DFT results

The neutral Va_N defect in monoclinic GaBa₂GeN (P2₁/m, #11) (N-rich chemical potentials) was studied in DFT (r2SCAN), where its E_form equals 1.41 eV. Within r2SCANh, triclinic VCu₁₆Sr₇Si₈Se₃₂ (P1, #1) (remark: the magnetic order is undecided) is found to have a largest atom-resolved magnetic moment of 2.57 μ_B and a saturation magnetisation μ_0M_s of 0.02 T. The C_In defect in cubic In₈SbAs₇ (F-43m, #216) was studied in a hydrogen-like model (on r2SCAN+rVV10's band mass) (remark: a hydrogen-like estimate), where its depth of the defect donor level from the conduction band edge (HSE06 hybrid functional) equals 0.00 eV and its HSE06-calculated depth ΔE of the deepest defect level from the closer of E_c and E_v equals 0.00 eV. Within DFT (r2SCAN), monoclinic In₁₆AuTi₄₇ (Cm, #8) is found to have a D_calc of 6.08 g/cc, a cohesive energy of 4.29 eV atom⁻¹ and a DOS at E_F of 0.595 per eV per atom. trigonal Fe₄K₂O₇ (P-31m, #162) was studied in r2SCAN+U, where its shear modulus G equals 59 GPa and its modulus of elasticity in tension equals 153 GPa. Within DFT (r2SCAN), RbMo6Se7 (R-3) is found to have a heat of formation of -0.74 eV atom⁻¹. Within DFT (r2SCAN), a (041) slab of orthorhombic In₃Pd (Cmcm, #63) is found to have a surface energy γ of 0.63 J/m². Ta2Te3 (C2/m) was studied in r2SCAN+rVV10, where its V/N equals 26.5 A^3/atom. In the lab, Ta2Te3 (C2/m) shows a volume of 25.83 Å³/atom (diffraction). Y2PdGe (Fm-3m) was studied in r2SCAN+rVV10, where its heat of formation equals -0.87 eV atom⁻¹. Within RPBE, the (100) surface of Ti3AlC (Pm-3m) is found to have a ΔE_H (RPBE) of -0.71 eV. Within SCAN, orthorhombic BeHg₂Te₃ (Cmc2₁, #36) is found to have a magnetic moment of 0.00 μ_B/atom. Within r2SCAN+U+rVV10, a (121) slab of orthorhombic vanadium monoxide (Pmmn, #59) is found to have a surface energy γ of 2.27 J/m². Within DFT (r2SCAN), cubic perovskite MoBaO₃ (Pm-3m, #221) is found to have a D_calc of 7.01 g/cc, an energy relative to the most stable decomposition products of -26 meV atom⁻¹, a cohesive energy of 5.87 eV atom⁻¹ and a DOS at E_F of 0.31 per eV per atom. Experimentally, it has a density of 7.08 g/cm³ (cubic perovskite, theoretical density). Within DFT (r2SCAN), chalcopyrite lithium indium telluride is found to have a D_calc of 4.69 g/cc, an energy relative to the most stable decomposition products of -39 meV atom⁻¹ and a cohesive energy of 2.91 eV atom⁻¹. Experiment gives it a density of 4.87 g/cm³ (tetragonal). tetragonal CdMgTe₂ (P-4m2, #115) was studied in DFT (r2SCAN), where its bulk modulus B_0 equals 39 GPa. Within r2SCAN+rVV10, a (001) slab of monoclinic HfTe₄ (P2₁/m, #11) is found to have a surface energy γ of 0.14 J/m². Within r2SCAN+rVV10, trigonal Y₃GeS₂ (P-3m1, #164) is found to have a bulk modulus B_0 of 83 GPa. trigonal Pt₂HgS₃ (P-3m1, #164) was studied in r2SCAN+rVV10, where its shear modulus G equals 31 GPa and its modulus of elasticity in tension equals 82 GPa. A (103) slab of orthorhombic Ni₂MgBa (Pmma, #51) was studied in DFT (r2SCAN) (remark: perhaps lowered by a distortion), where its surface energy γ equals 0.45 J/m². Within DFT (r2SCAN), triclinic V₆Fe₄Ca₃O₂₄ (P-1, #2) is found to have a shear modulus G of 36 GPa and a modulus of elasticity in tension of 95 GPa. Ba2Cu2S3 (C2/m) was studied in DFT (r2SCAN), where its D_calc equals 4.57 g/cc, its energy relative to the most stable decomposition products equals 69 meV atom⁻¹ and its cohesive energy equals 4.39 eV atom⁻¹. Within r2SCAN+rVV10, triclinic N₈O₁₆PtAs₇F₄₈ (P-1, #2) is found to have a V/N of 12.1 A^3/atom. monoclinic Ti₂Sc₂O₇ (C2/m, #12) was studied in HSE06 (on a learned potential's structures, which DFT didn't relax again where its forces were small, with any size correction from that potential's own relaxations, and in HSE06's lattice), where its lowest barrier to long-range interstitial H migration with the HSE06 hybrid functional equals 0.463 eV. Pd2S3 (Pmmn) was studied in r2SCAN+rVV10, where its D_calc equals 4.84 g/cc, its energy relative to the most stable decomposition products equals 85 meV atom⁻¹ and its cohesive energy equals 3.93 eV atom⁻¹. Within r2SCAN+rVV10, a (310) slab of rutile iridium dioxide is found to have a workfunction of 5.83 eV. Within r2SCAN+rVV10, for its lowest face, Ba2N (R-3m) is found to have a specific surface energy of 0.38 J/m² and a workfunction ϕ of 2.44 eV. Within DFT (r2SCAN), trigonal Ta₃HfC₂ (P-3m1, #164) is found to have a heat of formation of -0.69 eV atom⁻¹. VSe2 (P63/mmc) was studied in r2SCAN+rVV10, where its exfoliation energy per unit area equals 21.65 meV Å⁻². Within r2SCAN+U+rVV10, tetragonal VFeSbO₆ (P4₂nm, #102) is found to have a V/N of 10.6 A^3/atom. Within DFT (r2SCAN), YMn6Sn6 (P6/mmm) is found to have a smallest unscreened plasma frequency for any polarisation direction of 3.25 eV, a max. eigenvalue of the ω_p tensor of 3.92 eV, a Drude plasma frequency for E ∥ a of 3.92 eV, an ω_p (E ∥ b) of 3.92 eV, a c-axis plasma frequency of 3.25 eV and a root mean square Fermi velocity of 4.28 10⁵ m/s. Within TASK, SrZrTeO6 (P312) is found to have a calculated E_g of 4.27 eV. Within DFT (r2SCAN), the Clᵢ defect in tetragonal Mg₃Si₂ (P4/mbm, #127) is found to have a binding energy (BE) of one additional Cl atom of 1.07 eV, a relaxation volume of one Cl interstitial of 18.9 Å³ and a total magnetic moment of the cell with one extra Cl atom relative to the pristine cell of 0.00 μ_B.